UCo (I213): theory against experiment

Volume: calculated: MACE-MPA-0 (machine-learned potential) 15.67 Å³/atom; r2SCAN 15.32 Å³/atom; PBE 15.69 Å³/atom; PBEsol 15.04 Å³/atom | expt.: 16.05 Å³/atom (diffraction)
Density: calculated: PBEsol 16.4 g/cm³; r2SCAN 16.09 g/cm³; PBE 15.72 g/cm³ | expt.: 15.37 g/cm³ (body-centered cubic)
Lattice constant a: calculated: r2SCAN 6.26 Å; PBEsol 6.219 Å | expt.: 6.357 Å; 6.355 Å (UCo type, bcc); 6.356 Å (CoU type); 6.36 Å (Ba UCo type)